DFT results

r2SCAN meta-GGA gives tetragonal Bi1 Nb1 Si1 [P4/nmm, no. 129] a shear modulus of 86 GPa and a Young's modulus of 207 GPa.

r2SCAN meta-GGA gives C15 HfCo2 [Fd-3m] a shear modulus of 90 GPa and a Young's modulus of 232 GPa.

r2SCAN meta-GGA gives trigonal Au4 C3 Ta5 [P3m1, no. 156] a shear modulus of 84 GPa and a Young's modulus of 222 GPa.

DFT-LDA gives hexagonal B16 W1 Zr7 [P6/mmm, no. 191] a shear modulus of 238 GPa and a Young's modulus of 553 GPa.

DFT-LDA predicts that tetragonal Hf5 N8 Sc2 Ti1 [P4/mmm, no. 123] has a shear modulus of 190 GPa and a Young's modulus of 466 GPa.

r2SCAN meta-GGA gives tetragonal Cr1 Mg1 N4 Zr2 [I-4m2, no. 119] a shear modulus of 152 GPa and a Young's modulus of 369 GPa.

r2SCAN meta-GGA predicts that K2CuSc5Ta2W6O32 [P2] has a shear modulus of 47 GPa and a Young's modulus of 124 GPa.

r2SCAN meta-GGA predicts that rhombohedral Al1 Ni15 Sb2 W2 [R-3m, no. 166] has a shear modulus of 83 GPa and a Young's modulus of 221 GPa.

r2SCAN meta-GGA gives hexagonal Hf2 N4 Rb1 Ta1 [P6<sub>3</sub>mc, no. 186] a shear modulus of 100 GPa and a Young's modulus of 250 GPa.

r2SCAN meta-GGA predicts that orthorhombic Cu1 Ge2 N3 [Cmc2<sub>1</sub>, no. 36] has a shear modulus of 87 GPa and a Young's modulus of 223 GPa.

r²SCAN+rVV10 gives Pb2Ac2O7 [P21] a shear modulus of 47 GPa and a Young's modulus of 125 GPa.

r²SCAN+rVV10 predicts that Ba4Nd4Cd4OF [I-4] has a shear modulus of 15 GPa and a Young's modulus of 38 GPa.

r²SCAN+rVV10 predicts that Cs2RbAl2AsSe3 [P212121] has a shear modulus of 10 GPa and a Young's modulus of 26 GPa.

r2SCAN meta-GGA predicts that monoclinic Mg7 Nb18 O36 [Pm, no. 6] has a shear modulus of 87 GPa and a Young's modulus of 215 GPa.

r2SCAN meta-GGA gives Ti12Pt2Au4C9 [R-3m] a shear modulus of 94 GPa and a Young's modulus of 244 GPa.

r2SCAN meta-GGA gives Pb2OsO6 [Fm-3m] a shear modulus of 13 GPa and a Young's modulus of 37 GPa.

r2SCAN meta-GGA gives monoclinic Al2 Au6 Hf7 N5 [Cm, no. 8] a shear modulus of 57 GPa and a Young's modulus of 152 GPa.

r2SCAN meta-GGA predicts that trigonal Ba3 Mn1 O9 Ta2 [P-3m1, no. 164] has a shear modulus of 78 GPa and a Young's modulus of 200 GPa.

r2SCAN meta-GGA gives LiAgO [I4/mmm] a shear modulus of 25 GPa and a Young's modulus of 69 GPa.

r2SCAN meta-GGA gives hexagonal Co2 Os1 Sc12 Si2 Sn1 [P-6, no. 174] a shear modulus of 30 GPa and a Young's modulus of 80 GPa.

r2SCAN meta-GGA predicts that Cu16InB15S32 [P-4] has a shear modulus of 63 GPa and a Young's modulus of 160 GPa.

r2SCAN meta-GGA gives trigonal Hf1 N2 Sc1 [P-3m1, no. 164] a shear modulus of 141 GPa and a Young's modulus of 350 GPa.

r2SCAN meta-GGA gives orthorhombic Ag1 Au2 Li1 O6 Ti2 [Cmcm, no. 63] a shear modulus of 47 GPa and a Young's modulus of 127 GPa.

r²SCAN+rVV10 gives monoclinic Ag1 As1 K1 Li1 S2 Se2 [C2, no. 5] a shear modulus of 14 GPa and a Young's modulus of 36 GPa.

r2SCAN meta-GGA gives Zn4In8Se15S [R3m] a shear modulus of 26 GPa and a Young's modulus of 68 GPa.

r²SCAN+rVV10 predicts that Ge17Te2 [R-3m] has a shear modulus of 45 GPa and a Young's modulus of 110 GPa.

r2SCAN meta-GGA gives monoclinic K2 Na1 O6 Sn2 Tl1 [Cm, no. 8] a shear modulus of 38 GPa and a Young's modulus of 96 GPa.

r2SCAN meta-GGA gives beta-NaFeO2-type MgSiN<sub>2</sub> a shear modulus of 114 GPa and a Young's modulus of 284 GPa. Measurements on it find a shear modulus of 113 GPa (powder) and a Young's modulus of 281 GPa (ceramic).

r2SCAN meta-GGA predicts that rhombohedral Al3 Fe3 Nb2 [R-3m, no. 166] has a shear modulus of 94 GPa and a Young's modulus of 230 GPa.

r2SCAN meta-GGA gives monoclinic Al1 Cs1 Se2 [C2/c, no. 15] a shear modulus of 14 GPa and a Young's modulus of 35 GPa.

r2SCAN meta-GGA gives Nb3AsS6 [P63/mcm] a shear modulus of 57 GPa and a Young's modulus of 140 GPa.

DFT (PBEsol) gives monoclinic K3 Na3 O8 Sb2 [P2, no. 3] a shear modulus of 34 GPa and a Young's modulus of 88 GPa.